Computed values

At the PET-OMAD-S (machine-learned potential) level, trigonal SrSc2ZrO6 (space group P-3m1) shows a volume of 13 Å³/atom.

According to r²SCAN, hexagonal Mo3WN8 (space group P-6m2) has a total (electronic + ionic) dielectric constant of 14.

According to r²SCAN, rhombohedral Cs4SSe (space group R-3m) (remark: doubtful) has a directional harmonic mean hole mass ⟨1/m_h*⟩⁻¹ of 2.273 m_0.

At the GGA-PBEsol level, Cd3Zn2Se3STe (space group Cm) (-1% uniaxial strain along [010]) (remark: without LO-TO splitting) shows a highest phonon wavenumber at q = 0 (without LO–TO splitting) of 300 cm⁻¹.

According to PET-MAD-S 1.6+D3(BJ) (machine-learned potential), cubic Sr2RuH6 (space group Fm-3m) has a volume of 12 Å³/atom. Measurements on Sr2RuH6 (Fm-3m) find a volume of 12.19 Å³/atom (diffraction).

At the r²SCAN level, tetragonal InGa4Sb5 (space group I-4m2) (remark: without LO-TO splitting) shows a highest phonon wavenumber at q = 0 (without LO–TO splitting) of 223 cm⁻¹.

According to GGA-PBEsol, delafossite PdCoO2 (under biaxial strain of +0.8% in the (10-10) plane) has a lowest zone-centre optic mode frequency (negative when imaginary) of 159.2 cm⁻¹.

At the DFT-LDA level, SnSi4Ge2C (space group Cm) (-1.5% biaxial strain in the (001) plane) shows a volume of 18 Å³/atom.

At the MN15-L level, VSnSSe3 (space group Cm) shows an electronic density of states near the Fermi level (within about 0.2 eV) of 0.359 states/eV per atom, a spin polarization P close to the Fermi level of 96.18 % and a largest single-site spin moment (m_max) of 1.828 μ_B.

According to r²SCAN+SOC, tetragonal CaO (space group P42/mnm) has a volume of 18 Å³/atom. When CaO (Fm-3m) is measured, the volume is 13.92 Å³/atom (298 K, diffraction).

According to MACE-MPA-0 (machine-learned potential), rhombohedral Ca2CuZn3 (space group R-3m) (remark: without LO-TO splitting) has a highest phonon wavenumber at q = 0 (without LO–TO splitting) of 172 cm⁻¹.

According to HSE06+D3, monoclinic InSe (space group C2/m) (under biaxial strain of +0.75% in the (100) plane) has a calculated minimum vertical band gap of 2.159 eV. In the lab, unstrained InSe (rhombohedral, R3m) shows a smallest direct gap of 1.35 eV.

According to optB88-vdW, orthorhombic YHf2Ir2 (space group Fmmm) has a volume of 22 Å³/atom.

At the HSE level, rhombohedral BaTiO3 (space group R3m) shows a calculated minimum vertical band gap of 4.553 eV. Experimentally, BaTiO3 (tetragonal, P4mm) has a smallest direct gap of 3.05 eV (single crystal, 298 K, from k^2 extrapolation, optical absorption edge).

At the r²SCAN level, TaAu (space group Pmmn) shows a cell length a of 3.138 Å, a cell parameter along the b axis of 3.705 Å, a c-axis lattice parameter of 6.040 Å, a mass density of 17.87 g/cm³ and a mean nearest-neighbour distance of 2.838 Å.

At the HISS level, Sr3SiO (space group Imma) shows an electron band mass of 0.14 m_0.